DFT results

## PbF<sub>4</sub> (space group I4/mmm, No. 139)
r2SCAN meta-GGA results
optical dielectric constant: 2.77
lowest zone-center optical phonon frequency: 114 1/cm
frequency of the highest optical mode at the Γ point (LO–TO splitting included): 633 1/cm

## DyBO<sub>3</sub> (space group P2<sub>1</sub>2<sub>1</sub>2<sub>1</sub>, No. 19)
r2SCAN, for one domain at 0 K results
abs(d<sub>33</sub>): 0.0 pC/N

## Zn4P2Se (space group R-3m)
r2SCANh results
E<sub>f</sub>: -0.35 eV per atom

## RbMgCl<sub>3</sub> (space group Pm-3m, No. 221)
time-dependent LDA results
TDDFT principal electron energy-loss peak position: 22.2 eV

## Ti<sub>2</sub>N<sub>2</sub>IBr (space group Pmmn, No. 59)
r2SCAN+D4 results
net magnetization: 0.00 μ_B/atom

## In<sub>3</sub>BS<sub>3</sub> (space group P2<sub>1</sub>/m, No. 11)
r2SCAN meta-GGA results
calculated bandgap energy: 1.03 eV

## Li2HgGeTe4 (space group I-4)
HSE06 hybrid DFT results
calculated minimum direct energy gap: 1.89 eV

## Mo<sub>2</sub>B<sub>3</sub> (space group P6<sub>3</sub>/mmc, No. 194)
r2SCAN meta-GGA results
net magnetization: 0.00 μ_B/atom

## InNbO4 (space group P2/c)
r2SCAN+rVV10 results
atomic volume: 12.0 Å³/atom
expt.: volume 11.96 Å³/atom (diffraction)

## Rb2TeSeS (space group Cm)
HSE06 hybrid DFT results
calculated minimum direct energy gap: 1.62 eV

## Bi<sub>2</sub>GeO<sub>5</sub> (space group Cmc2<sub>1</sub>, No. 36)
r2SCAN, averaged at 300 K results
mean hole effective mass m<sub>h</sub>*: 2.04 m₀

## CsNaTiSe<sub>3</sub> (space group Cmcm, No. 63)
r2SCAN, of the electrons alone, at long wavelengths results
birefringence Δn: 0.563
refractive index: 2.347